First-principles data

We ran GFN1-xTB (tight binding) on ScTi3N4 [P63/mmc] (remark: without LO-TO splitting) and found that its top optical phonon is 402 cm⁻¹.

We ran HSE on hcp zinc [P6$_{3}$/mmc] and found that its computed band gap is 0.00 eV. When it is measured, the band gap is 0 eV (a metal, no gap).

When Lu6P2SbAs3 [Cm] is calculated with PET-OMat-S (machine-learned potential), the bulk modulus is 80 GPa.

We ran B1WC on BeHg$_{4}$Se$_{5}$ [I$\bar{4}$] ((100) biaxial strain, ε = -1.6%) and found that its computed band gap is 0.49 eV.

We ran PET-MAD-S 1.6+D3(BJ) (machine-learned potential) on Hf2Pt2S3Se5 [P3m1] (+1% uniaxial strain along [1-100]) and found that its volume is 22.2 Å³ per atom.

We ran GGA-PBEsol on AuPTe [Cm] (under uniaxial strain of +2.4% in the [010] direction) and found that its energy relative to the unstrained cell is 4.556 meV/atom and its uniaxial stress, positive in tension is 2.741 GPa.

We ran r²SCAN on CrFe$_{5}$Al$_{2}$ [I4/mmm] (uniaxial strain ∥ [001]: +2.4%, transverse dimensions constant) (remark: doubtful: it relaxed to a cell whose proportions differ from the given one's by over 8%) and found that its net moment is 1.48 μB per atom.

When silicon [P4$_{2}$/mnm] is calculated with AM05, the median energy of the optical transitions is 3.751 eV and the energy relative to the P43212 structure is -11.24 meV/atom.

We ran PET-OMat-S (machine-learned potential) on Sr3Y2MoO9 [P-3m1] and found that its lowest optical phonon at the zone centre (negative if imaginary) is -147.8 cm⁻¹.

We ran GGA-PBEsol on La$_{4}$RhCu$_{3}$ [Pmm2] and found that its elastic Debye temperature is 158.4 K.

When Hf3Co2NiSi3 [P3m1] is calculated with MACE-MPA-0 (machine-learned potential), the elastic constant C44 is 41.87 GPa, the Poisson's ratio (Hill average) is 0.367, the longitudinal speed of sound in a polycrystal is 4.708 km/s, the transverse speed of sound in a polycrystal is 2.160 km/s and the elastic Debye temperature is 285.5 K.

When β-magnesium orthosilicate ((001) biaxial strain, ε = +2.4%) is calculated with r2SCAN+rVV10, the computed smallest direct gap is 5.290 eV. Experimentally, unstrained Mg2SiO4 (forsterite, Pnma) has a band gap of 8.4 eV (single crystal).